{"compound": "RbBe2BO3F2", "space_group": "R32", "method": "PW91", "calculated smallest direct gap [eV]": 6.251, "experiment": "optical gap 7.75 eV (UV absorption edge)"}
{"compound": "alpha-B", "space_group": "R3̄m, no. 166", "method": "HSE06+D3(BJ)", "calculated smallest direct gap [eV]": 2.502, "experiment": "B (amorphous): smallest direct gap 1.38 eV (film, from spectral dependence of imaginary permittivity, optical constants)"}
{"compound": "Ge₂SiN₄", "space_group": "P2₁/m, no. 11", "system": "+1% (001) biaxial strain", "method": "HSE06@PBE", "calculated smallest direct gap [eV]": 4.589}
{"compound": "Sn2SSe3", "system": "sheet", "method": "GGA-PBE", "calculated smallest direct gap [eV]": 0.899}
{"compound": "PtTiRb₄Cl₁₂", "space_group": "P3̄m1, no. 164", "method": "GGA-PBEsol", "calculated smallest direct gap [eV]": 1.830}
{"compound": "Cs2NaYCl6", "space_group": "Fm-3m", "method": "GGA-PBE", "calculated smallest direct gap [eV]": 5.110}
{"compound": "SnHf₂Ba₃O₉", "space_group": "P4/mmm, no. 123", "method": "GGA-PBE", "calculated smallest direct gap [eV]": 2.933}
{"compound": "CuAu-ordered Ga₂PAs", "space_group": "P4̄m2, no. 115", "system": "+0.5% [001] uniaxial strain", "method": "GGA-PBEsol", "calculated smallest direct gap [eV]": 1.021, "experiment": "GaP0.5As0.5 (alloy, F-43m): smallest direct gap 2.04 eV (polycrystal, 1e+17 carriers per cm³, 300 K, electroreflectance)"}
{"compound": "Ga2Al2PAs3", "space_group": "R3m", "method": "HSE06 hybrid DFT", "calculated smallest direct gap [eV]": 1.799}
{"compound": "W3MoS7Te", "system": "sheet, -2.4% biaxial strain in its plane", "method": "HSE06@PBE", "calculated smallest direct gap [eV]": 2.269}
{"compound": "rock-salt PbSe", "system": "P = 1 GPa", "method": "GW (G0W0@PBE)", "calculated smallest direct gap [eV]": 0.535, "experiment": "PbSe (rocksalt, Fm-3m) at ambient pressure: smallest direct gap 0.29 eV (300 K, direct)"}
{"compound": "GaTe", "system": "2D sheet, cell parameters taken from GaSe", "method": "PBE0@PBE", "calculated smallest direct gap [eV]": 3.606}